First-principles data

crystal  symmetry  case  method  remark  result  expt.
In<sub>3</sub>PAsSb  Imm2, no. 44  (100) slab, d<sub>slab</sub> = 4.4 Å  DFT-PBEsol  -  ionisation energy 4.78 eV  -
Ga2AlSb3  P3m1  (11-20) surface, 4.4 Å film  DFT-r2SCAN  -  ionisation energy 5.14 eV  -
WC-type TaC  -  (11-20) slab, d<sub>slab</sub> = 7.6 Å  r2SCAN+SOC  doubtful: it includes the strain energy of another functional's geometry  E<sub>surf</sub> 2.69 J/m²  TaC (phase not stated): mean surface energy = 1.29 J/m² (1373 K)
In<sub>6</sub>P<sub>3</sub>Sb<sub>2</sub>As  P31m, no. 157  -  DFT-PBEsol  doubtful: the k-mesh, or the interpolation on it, may be too coarse  Debye temperature from elastic constants 222.7 K  -
Nb<sub>2</sub>CN  P3m1, no. 156  (11-20) slab, d<sub>slab</sub> = 8.1 Å  DFT-r2SCAN  doubtful: it includes the strain energy of another functional's geometry  E<sub>surf</sub> 1.55 J/m²  -
CdZnS2  P-4m2  Ga substituting for Cd, 1 in 8  DFT-r2SCAN  -  lattice constant a 3.965 Å; lattice parameter c 5.678 Å; average nearest-neighbor distance at the 4-coordinate dopant site 2.360 Å; ΔV<sub>atom</sub>/V<sub>atom</sub> -0.055 %  -
GaAlN2  Pmc21  (010) surface, 5.5 Å film  HSE06@PBE  -  electron affinity 3.24 eV  -
FeCo2Zn  P4/mmm  (110) surface, 4.0 Å film  PET-OMat-S (machine-learned potential)  -  E<sub>surf</sub> 1.85 J/m²  -
AgO  P4<sub>2</sub>/mmc, no. 131  H<sub>i</sub><sup>×</sup>, 32-atom supercell  DFT-PBE  -  max. displacement of host atoms 0.454 Å  -
HgCdTe<sub>2</sub>  P3m1, no. 156  (11-20) slab, d<sub>slab</sub> = 4.6 Å  PET-MAD-S 1.6 (machine-learned potential)  -  E<sub>surf</sub> 0.19 J/m²  -
ZrTiN2O  Cc  -  DFT-PBE  -  minimum interatomic distance 1.854 Å  -
Sc2TaNbO8  P2  -  DFT-PBE  doubtful  orientationally averaged effective hole mass (harmonic average) 2.942 mₑ  -
Pd<sub>5</sub>CuP<sub>2</sub>As<sub>2</sub>  Fmm2, no. 42  -  DFT (LDA)  -  average DOS within approximately ±0.4 eV of the Fermi level 0.614 states/eV per atom  -
gray Se  -  I<sub>Se</sub>, 1 out of 27  r2SCAN+D4  doubtful: it includes the strain energy of another functional's geometry  substitution energy E<sub>sub</sub> 0.93 eV  -
In2GaAlSb4  P3m1  -  DFT-PBE  doubtful  average DOS within approximately ±0.4 eV of the Fermi level 0.049 states/eV per atom  -
ZnGeN<sub>2</sub>  P2<sub>1</sub>/c, no. 14  (010) slab, d<sub>slab</sub> = 6.4 Å  MACE-MPA-0 (machine-learned potential)  -  E<sub>surf</sub> 1.28 J/m²  -
Pt<sub>3</sub>PdSe<sub>4</sub>S<sub>4</sub>  P-1, no. 2  -  DFT-PBEsol  -  mean interatomic distance between platinum and its 4 nearest neighbouring atoms 2.354 Å  -
SnSb<sub>2</sub>Se<sub>2</sub>Te<sub>2</sub>  R-3m, no. 166  Ge<sub>Sn</sub>, 1 out of 4  DFT-r2SCAN  -  average DOS within approximately ±0.4 eV of the Fermi level 0.384 states/eV per atom  -
face-centered tetragonal In  -  (001) slab, d<sub>slab</sub> = 4.5 Å  DFT-PBEsol  -  E<sub>surf</sub> 0.58 J/m²  In (I4/mmm): mean surface energy = 0.63 J/m² (generally measured just below the melting point)
PtSe2  Pa-3  -  DFT-PBEsol  -  cell volume per atom 19.3 Å³ per atom  PtSe2 (P-3m1): volume = 20.18 Å³/atom (diffraction)
epsilon-TaN  P-62m, no. 189  (10-10) slab, d<sub>slab</sub> = 10.5 Å  DFT-PBEsol  -  average DOS within approximately ±0.2 eV of the Fermi level 0.436 states/eV per atom  -
WMoS3Se  P3m1  neutral Se vacancy, 24-atom cell  DFT-PBE  -  calculated gap between the highest occupied and lowest unoccupied levels 0.189 eV  -
ScYN<sub>2</sub>  P4/mmm, no. 123  (110) slab, d<sub>slab</sub> = 11.8 Å  DFT-PBE  -  E<sub>surf</sub> 0.91 J/m²  -
NbHfCN  P4/mmm, no. 123  Va<sub>Hf</sub><sup>×</sup>, biaxial ε<sub>∥</sub> = +1.5%, (001) plane in the ordered lattice's basis, cell size 32 atoms  DFT-PBEsol  -  average outward displacement of the defect's nearest neighbors 0.030 Å; max. displacement of host atoms 0.076 Å  -